Calculated properties

formula	symmetry	case	experiment	functional	remark	result
ordered In0.5GaAl0.5S3	R3, #146	-	-	PBEsol	-	volume 18.7 Å³/atom
beta-LiAl	Fd-3m	-2% biaxial strain in the (111) plane	-	PBE	without LO-TO splitting	top optical phonon 408 cm-1
GeSiCSn	R3m, #160	biaxially strained by +1.2% in the (10-10) plane	-	PBE	-	strain normal to the (10-10) plane -0.873 %
TaSi2	Fddd, #70	-	-	LDA	-	density of states within about 0.2 eV of the Fermi level 0.269 states/eV per atom
ordered Cd0.5Zn0.5S	P3m1, #156	ε_[11-20] = +1%, uniaxial	-	PBE	-	lattice constant a 4.004 Å; lattice constant c 6.616 Å; density 4.343 g/cm³; mean distance to the nearest neighbour 2.411 Å; shortest distance from Zn to its first shell of neighbours 2.351 Å; longest distance from Zn to its first shell of neighbours 2.431 Å
MoCo	P-6m2, #187	with the lattice vectors of MoRu	-	PBEsol	-	mean distance to the nearest neighbour 2.709 Å; mean distance from the Co site to its 12 nearest neighbours 2.724 Å
NiCu2Al2	R3m	-	-	SevenNet-l3i5 (machine-learned potential)	-	lowest optical phonon at the zone centre (negative if imaginary) 69.63 cm⁻¹
normal spinel MgAl2O4	-	-	volume 9.87 Å³/atom (diffraction)	PBEsol	-	volume 9.5 Å³/atom
ZrTa5C6	P-3m1, #164	-	-	PBE	-	density of states within about 0.4 eV of the Fermi level 0.303 states/eV per atom
CoNiGeSi	P21, #4	ε_[100] = -1.2%, uniaxial	-	PBE	-	longest distance from Co to its first shell of neighbours 2.904 Å; mean transverse strain 0.421 %
KLaAu4O8	I-4, #82	with the lattice vectors of RbLaAu4O8	-	HSE06@PBE	-	computed smallest direct gap 3.246 eV
ordered GaP0.4As0.4Sb0.2	Cm, #8	biaxially strained by -4.5% in the (001) plane	-	HSE06@PBE	-	computed smallest direct gap 1.157 eV
hcp Pb	P63/mmc	-	volume 29.31 Å³/atom (diffraction)	LDA	-	volume 28.8 Å³/atom
galena (PbS)	-	at 4 gigapascals	PbS (Fm-3m) at ambient pressure: volume 25.91 Å³/atom (150 K, diffraction)	PET-OMat-S (machine-learned potential)	-	volume 25.3 Å³/atom
TaWS2Se2	P-6m2, #187	-	-	r2SCAN	-	computed band gap 0.00 eV
PbMg5SeTe5	P3m1	-	-	PBE	-	density 4.131 g/cm³; mean distance to the nearest neighbour 2.786 Å; lattice constant a 4.571 Å; lattice constant c 23.23 Å; mean distance from the Mg site to its 4 nearest neighbours 2.784 Å
MgGeO2	P4mm, #99	-	-	LDA	-	mean electron mass 0.81 m_e
ordered AlSe0.75S0.25	P3m1, #156	-	-	PBE+D3	-	computed band gap 1.21 eV
K4HBr3	P4/mmm, #123	-	-	PBEsol	-	lattice constant a 4.562 Å; lattice constant c 12.74 Å; density 2.488 g/cm³; mean distance to the nearest neighbour 3.099 Å
Sr2MoCrO6	P4/mmm	-1% biaxial strain in the (001) plane	-	LDA	not the ground state	volume 11.3 Å³/atom
YTiO2S	P4/mmm	-	-	MACE-MPA-0 (machine-learned potential)	-	volume 14.6 Å³/atom
Be2ZnF6	C222, #21	biaxially strained by +0.8% in the (001) plane	-	PBEsol	-	mean electron mass 0.79 m_e
ordered Ga0.5Al0.5As	P3m1, #156	P3m1 ordering, 50% unlike pairs	-	SCAN	doubtful: it includes the strain energy of another functional's geometry	energy relative to the P3m1 order with 17% unlike pairs 1.523 meV/atom
Mg3Cd3S5Se	P3m1, #156	-	-	PBE	-	hole mass (harmonic mean over directions) 0.546 m_e; shear modulus (Hill average) 17.67 GPa; Young's modulus (Hill average) 47.69 GPa; elastic constant C11 78.08 GPa; elastic constant C12 43.80 GPa
SmNiFeSn2	I-4m2	at 2 GPa	-	PBEsol	-	change in volume -2.233 %
Sc2InN3	C2/m, #12	biaxially strained by -1.6% in the (001) plane	-	LDA	-	longest distance from N to its first shell of neighbours 2.378 Å; strain normal to the (001) plane 1.153 %
ZnV2O6	C2	at 5 GPa	ZnV2O6 (C2): optical gap 2.09 eV (from a Tauc plot for an indirect gap, at an unstated temperature, by diffuse reflectance, on a powder)	HSE06+D3(BJ)	-	computed band gap 3.52 eV
NdIrAuSi3	P-6m2, #187	-	-	MACE-MPA-0 (machine-learned potential)	-	volume 17.7 Å³/atom
WZ InAs	-	-	InAs (F-43m): bulk modulus 57.9 GPa (from measured elastic constants)	r2SCAN	-	bulk modulus 57 GPa
ordered Hf0.5Zr0.5O2	Pmmn, #59	biaxially strained by +0.75% in the (001) plane	-	PBEsol	doubtful	hole mass (harmonic mean over directions) 1.519 m_e
SrMg	Pm-3m, #221	-	-	SevenNet-l3i5 (machine-learned potential)	-	volume 36.8 Å³/atom
Cr2AgTe4	Fd-3m	-	-	vdW-DF-cx	-	net moment 0.78 μB/atom